Calculated properties

C17H10N5O8Se4 in P-1 was studied in rVV10, where its calculated minimum direct energy gap equals 0.829 eV.

Within rVV10, triclinic C28H24N2O4S4 in P-1, #2 (under an applied pressure of 2 GPa) (remark: doubtful: the cell isn't fully relaxed) is found to have a calculated minimum direct energy gap of 1.054 eV.

In experiments on GeO2 (P3121), the band gap is 6.6 eV (hexagonal, quartz type). Within GGA-PBEsol, alpha-quartz GeO2 is found to have a calculated minimum direct energy gap of 3.427 eV.

Mg2CuAlSe4 in I-4 (at 6 GPa) was studied in HSE06, where its calculated minimum direct energy gap equals 3.138 eV and its orientationally averaged effective hole mass (harmonic average) equals 0.604 m_0.

Within HSE06, orthorhombic ordered AlP0.5As0.5 in Pmn2_1, #31 (uniaxially strained by +2.4% along [010]) is found to have a calculated minimum direct energy gap of 2.394 eV and an orientationally averaged effective hole mass (harmonic average) of 0.379 m_0.

orthorhombic F3PS in Pmn2_1, #31 (under an applied pressure of 2 GPa) was studied in DD-r²SCANH, where its calculated minimum direct energy gap equals 8.610 eV.

CoPO in P213 was studied in GGA-PBEsol, where its calculated minimum direct energy gap equals 1.539 eV.

As measured, unstrained GaSe (P63/mmc) has a smallest direct gap of 1.97 eV (powder, diffuse reflectance). β-GaSe (uniaxially strained by -1% along [11-20]) was studied in rev-vdW-DF2, where its calculated minimum direct energy gap equals 0.793 eV.

Within r²SCANh, trigonal Pt4SSe9Ti in P3m1, #156 is found to have a calculated minimum direct energy gap of 0.285 eV.

In the lab, MgO3Si (enstatite, Pbca) shows a band gap of 8.8 eV (300 K, normal-incidence specular reflectance). Within AM05, MgO3Si post-perovskite in Cmcm, #63 is found to have a calculated minimum direct energy gap of 5.071 eV.

Within r²SCAN, rhombohedral BiI6InNa2 in R3, #146 (ε_biax = +1% in the (0001) plane, all other strains zero) is found to have a calculated minimum direct energy gap of 1.877 eV.

Within GFN1-xTB (tight binding), ZrSeS in P-4m2 (+1% uniaxial strain along [100], other dimensions held) is found to have a calculated minimum direct energy gap of 0.480 eV.

monoclinic AuF6GaNa2 in C2/m, #12 (ε_biax = +1% in the (100) plane, all other strains zero) was studied in HSE06, where its calculated minimum direct energy gap equals 4.715 eV, its E_strain equals 0.214 meV per atom and its direction-averaged in-plane stress σip (positive for tension) equals 0.665 GPa.

Within r²SCAN0, orthorhombic BeSe2Te2Zn3 in Pmm2, #25 is found to have a calculated minimum direct energy gap of 3.340 eV.

Within GW (G0W0@r²SCAN), rhombohedral Li7O6Ta in R3, #146 ((10-10) in-plane biaxial strain of +0.5%) is found to have a calculated minimum direct energy gap of 7.277 eV.

rhombohedral Al2Ga4InP7 in R3m, #160 was studied in HSE06, where its calculated minimum direct energy gap equals 2.214 eV.

AgNCO in P21/m was studied in mTASK, where its calculated minimum direct energy gap equals 4.589 eV.

monoclinic ordered NaBa0.5Sr0.5BO3 in Cm, #8 was studied in M06, where its calculated minimum direct energy gap equals 6.189 eV.

Within GLLB-SC, triclinic ordered Al0.75Ga0.25PS3Se in P1, #1 ((001) in-plane biaxial strain of +1%) is found to have a calculated minimum direct energy gap of 3.814 eV.

Within HSE06, rhombohedral Ga2GeMgO6 in R3, #146 is found to have a calculated minimum direct energy gap of 5.074 eV and a median of the optical transition energies of 12.37 eV.

Experiment gives unstrained Bi2Se2Te (alloy, R-3m) a band gap of 0.25 eV (ARPES at 10-80 K). rhombohedral Bi2Se2Te in R3m, #160 ((0001) in-plane biaxial strain of +2%) was studied in evGW0@r²SCAN, where its calculated minimum direct energy gap equals 0.616 eV.

trigonal ordered Na0.5Li0.5ScS2 in P3m1, #156 (under an applied pressure of 16 GPa) was studied in GW (G0W0@r²SCAN), where its calculated minimum direct energy gap equals 3.689 eV.

rhombohedral B2KO6Sb in R-3, #148 was studied in SCAN, where its calculated minimum direct energy gap equals 5.002 eV.

orthorhombic CH2ClI in Pna2_1, #33 was studied in rVV10, where its calculated minimum direct energy gap equals 3.123 eV.